With AM05, we obtain for tetragonal SrAl2TiO6 (I-42m) (remark: doubtful: it includes the strain energy of another functional's geometry) a formation energy from the elements of -2.9 eV/atom. With PBE+D3(BJ), we obtain for monoclinic Re2WMoTe8 (Pm) (1.5 GPa) a lattice parameter a of 6.279 angstrom, a b-axis length of 3.403 angstrom, a c-axis length of 13.36 angstrom, a ρ_calc of 9.781 g/cc, a mean nearest-neighbor separation of 2.691 angstrom and a minimum first-shell distance around Te of 2.651 angstrom. With rev-vdW-DF2, we obtain for orthorhombic boron nitride (Fmm2) (uniaxial strain ∥ [010]: +2%) a volume per atom of 9 Å³/atom. In experiments on unstrained BN (F-43m), the volume is 5.91 Å³/atom (diffraction). Calculations on InS (P-6m2) with PBE+D3(BJ) yield a volume per atom of 26 Å³/atom. Experimentally, InS (Pnnm) has a volume of 23.29 Å³/atom (diffraction). Calculations on Sr3Os2MnO9 (Cmcm) with PBE+U yield a maximum site-projected spin moment of 4.490 μ_B. Calculations on R8 germanium ((0001)-plane biaxial strain: +2.4%) with r²SCAN (remark: doubtful: the average over energy may be far from the value at the Fermi level itself, and can even change the other way) yield an electronic density of states near the Fermi level (within about 0.2 eV) of 0.096 states/eV per atom. Calculations on rhombohedral LaAgO3 (R-3c) (initial space group R-3c) with revPBE (remark: doubtful) yield an electronic density of states near the Fermi level (within about 0.2 eV) of 0.251 states/eV per atom. With GGA-PBEsol, we obtain for an atomically thin sheet of GeBi2Te4 a lattice parameter a of 4.264 angstrom, a mean nearest-neighbor separation of 3.000 angstrom, a thickness t measured between outermost atomic centres of 11.11 angstrom, a minimum first-shell distance around Bi of 3.026 angstrom and a distance from Bi to its farthest first-shell neighbor of 3.221 angstrom. With GGA-PBEsol, we obtain for tetragonal Pt2GeSi2 (I4/mmm) a theoretical bandgap energy of 0.0 eV. Calculations on tetragonal Cu2GaInSe4 (I-4) ((001)-plane biaxial strain: +2.4%) with PET-OMat-S (machine-learned potential) yield a volume per atom of 24 Å³/atom. With GGA-PBEsol, we obtain for rhombohedral ordered Ta0.4Nb0.6N (R-3m) (20 GPa) an electronic density of states near the Fermi level (within about 0.2 eV) of 0.412 states/eV per atom. Calculations on rhombohedral Pb4Sb2S5Te2 (R-3m) with r2SCAN+rVV10 yield a hole conductivity effective mass (directional harmonic mean) of 0.136 m0. With GGA-PBE, we obtain for orthorhombic ordered HgS0.8Se0.2 (Immm) a ρ_calc of 9.032 g/cc, a mean nearest-neighbor separation of 2.760 angstrom, a lattice parameter a of 3.929 angstrom, a b-axis length of 5.725 angstrom, a c-axis length of 19.78 angstrom and a mean distance between the mercury site and the 6 closest atoms of 2.813 angstrom. Calculations on silicon-III (1.5 GPa) with GGA-PBE (remark: without LO-TO splitting) yield a highest Γ-point phonon frequency of 455 cm⁻¹. In the lab, Si (diamond, Fd-3m) at ambient pressure shows a highest zone-centre phonon of 519.5 cm⁻¹ (Raman). With r²SCAN, we obtain for B19 MoIr (Pmma) (-1% uniaxial strain along [010]) a lattice parameter a of 4.447 angstrom, a b-axis length of 2.734 angstrom, a c-axis length of 4.838 angstrom, a ρ_calc of 16.27 g/cc, a mean nearest-neighbor separation of 2.715 angstrom and a minimum first-shell distance around Mo of 2.715 angstrom. Experimentally, MoIr (Pmma) has a = 4.429, b = 2.752, c = 4.804 Å (diffraction, on the paper's own axes). Calculations on orthorhombic BaRbFe4As4 (Cmmm) (ferromagnetic) with GGA-PBE yield a volume per atom of 20 Å³/atom. Calculations on monoclinic NaLiAg2In4S8 (C2) ((001)-plane biaxial strain: +4.5%) with CHGNet 0.3.0+D3(BJ) (machine-learned potential) yield an elastic strain energy of 4.493 meV atom⁻¹ and an average in-plane stress (σxx + σyy)/2 (tensile > 0) of 0.858 GPa. With r²SCAN, we obtain for hexagonal ordered W0.375Mo0.625N (P-6m2) (uniaxial strain ∥ [0001]: -0.75%) a volume per atom of 10 Å³/atom. With PET-OMat-S+D3(BJ) (machine-learned potential), we obtain for wurtzite gallium antimonide (remark: without LO-TO splitting) a highest Γ-point phonon frequency of 221 cm⁻¹. Experiment gives GaSb (zinc blende, F-43m) a highest zone-centre phonon of 225.6 cm⁻¹ (Raman scattering). Calculations on monoclinic ordered W0.5Mo0.5O3 (P21) (uniaxial strain ∥ [010]: +1.5%) with GGA-PBE (remark: doubtful) yield a theoretical direct gap Eg,dir of 1.373 eV. Calculations on BaCaHf2O6 (Pmm2) with GGA-PBEsol yield a theoretical bandgap energy of 3.7 eV. With TPSS, we obtain for tetragonal LiYO2 (I41/amd) (with the lattice vectors of LiInO2) a hole conductivity effective mass (directional harmonic mean) of 0.769 m0. With GGA-PBEsol, we obtain for MgO (R-3m) a formation energy from the elements of -2.7 eV/atom. Measurements on MgO (Fm-3m) find a formation enthalpy of -601.7 kJ/mol, or -3.1181 eV/atom (298 K, coarse-crystalline). With rigid-ion Morse (force field), we obtain for orthorhombic Si2GeO6 (C222) (uniaxial strain ∥ [100]: +1.6%) an elastic strain energy of 1.407 meV atom⁻¹ and a tension-positive uniaxial stress of 1.905 GPa.